PET-OMat-S (machine-learned potential) run on Al2CoCu in P4/mmm finished: heat of formation = -0.41 eV per atom
DFT-LDA run on PbSnO2 in R3m, +1.5% biaxial strain in the (0001) plane finished: volume per atom = 17.7 Å³/atom
GGA-PBE run on cubic ReO3, +1% uniaxial strain along [001] finished: average band velocity magnitude at EF = 8.462 10⁵ m/s, strain energy = 2.504 meV/atom, uniaxial stress (tension positive) = 5.782 GPa
PBE+D4 run on Sr2AlSbO6 in Fm-3m, at 10 GPa (remark: doubtful) finished: harmonic average of the effective mass of holes over crystal directions = 0.909 m_e
MACE-MPA-0 (machine-learned potential) run on HfTiN2O in Cm finished: volume per atom = 11.1 Å³/atom
DFT-LDA run on K5SeCl3 in P-62m finished: heat of formation = -1.55 eV per atom
PBE+D3(BJ) run on Hf3V2Te10 in P-3m1 finished: calculated band gap Eg = 0.00 eV
EAM (force field) run on B2 NiAl, +3.6% uniaxial strain along [001], other dimensions held (remark: without LO-TO splitting) finished: maximum zone-center phonon frequency (no LO-TO splitting) = 312 cm^-1
SCAN run on WN in P63mc finished: near-Fermi-level density of states (DOS, window half-width ≈ 0.2 eV) = 0.644 states/eV per atom, average band velocity magnitude at EF = 4.210 10⁵ m/s
GGA-PBEsol run on cubic perovskite YAlO3 in Pm-3m finished: CBM effective mass = 0.46 m_e
PBE+U run on Na2SnV3O8 in Cc finished: volume per atom = 12.1 Å³/atom
GGA-PBEsol run on CoTi in Pm-3m finished: heat of formation = -0.41 eV per atom [experiment: formation enthalpy -82.6 kJ/mol (298 K, direct synthesis calorimetry)]